- HfNb2RuN4 (P3m1, no. 156): HSE12+SOC calculated E_g 0.00 eV
- OI2 (I41/amd, no. 141): rVV10 calculated E_g 0.00 eV
- Si5CGe4 (I-4m2), at 12 GPa: PBEsol calculated E_g 0.00 eV
- Cs2Pb2STe2 (C2/m, no. 12): PBE0 calculated E_g 1.94 eV
- CoNi3 (R-3m, no. 166), (0001) plane strained biaxially by +1.6%: HSE06 calculated E_g 0.00 eV
- SrIrCd2 (Cm, no. 8): PBEsol calculated E_g 0.00 eV
- Pt5In (P-62m, no. 189), (0001) plane strained biaxially by -1.6%: r²SCAN+SOC calculated E_g 0.00 eV
- Sc6InN7 (R-3, no. 148): evGW0@r²SCAN calculated E_g 1.73 eV
- TiVO4 (Pnc2, no. 30): HSE06 (remark: doubtful) calculated E_g 1.75 eV
- SnGeC (P3m1, no. 156): HSE06 calculated E_g 0.00 eV
- TiAu2Sn (P4/mmm, no. 123): PBEsol+DMFT calculated E_g 0.00 eV
- ordered Cs0.25Rb0.75Sr0.5Ca0.5As (Fmm2, no. 42), 0.5 GPa: r²SCAN0 calculated E_g 2.67 eV
- Nb5Cr (Cmmm), -2.4% biaxial strain in the (010) plane: HSE06 calculated E_g 0.00 eV
- MgRhCu2 (P4/mmm, no. 123): HSE06 calculated E_g 0.00 eV
- zinc-blende BN, uniaxial [001] strain of -1.2%: v2-sregTM calculated E_g 4.32 eV; vs experiment: unstrained BN (cubic, F-43m): band gap 6.36 eV (indirect)
- B11 TiAg, applied [100]–[001] shear of +1.2%: optB88-vdW calculated E_g 0.00 eV
- CsK2Ag2H5 (C2/m, no. 12), keeping the CsK2Na2H5 lattice: r2SCAN calculated E_g 1.91 eV
- Cu2SnTe3 (Imm2, no. 44), +1.6% biaxial strain parallel to (001), zero out-of-plane strain: HSE06 (remark: doubtful) calculated E_g 0.23 eV
- PbZn3Te4 (P-43m, no. 215): HSE06 calculated E_g 0.56 eV
- Rb2AuCl (Cmcm, no. 63), uniaxial [010] strain of -2.4%: HSE06 calculated E_g 0.79 eV
- 8H-SiC, (0001) plane strained biaxially by -0.5%: HSE12s calculated E_g 2.64 eV; vs experiment: unstrained SiC (8H, P63mc): band gap 2.86 eV (indirect, exciton gap)
- SrMgO2 (I41/amd, no. 141): HSE06 calculated E_g 4.91 eV
- AlNi3Pt4 (I4/mmm, no. 139): r2SCAN calculated E_g 0.00 eV
- KNaS (P63/mmc): LDA (remark: doubtful: it relaxed to a cell whose proportions differ from the given one's by over 8%) calculated E_g 2.34 eV
- hcp Co: WC calculated E_g 0.00 eV; vs experiment: band gap 0 eV (a metal, no gap)
- Hf2GaAs3 (P-4m2, no. 115): HSE06 calculated E_g 0.00 eV
- In3P2Sb (I-4m2), at 3 GPa: HSE06 calculated E_g 0.86 eV
- Rb3AgTe (P63/m, no. 176), keeping the Cs3AgTe lattice: SOGGA calculated E_g 0.00 eV
- Sc3CoNiPt (I4/mmm, no. 139): BEEF-vdW calculated E_g 0.00 eV
- Ba2CaWO6 (I4/m, no. 87): HSE06@PBE calculated E_g 4.71 eV; vs experiment: band gap 3.6 eV (powder, diffuse reflectance)
- Ti2W2C3 (I4/mmm, no. 139): LAK calculated E_g 0.00 eV
- MoAl (Cmmm, no. 65), keeping the NbAl lattice: HSE06 calculated E_g 0.00 eV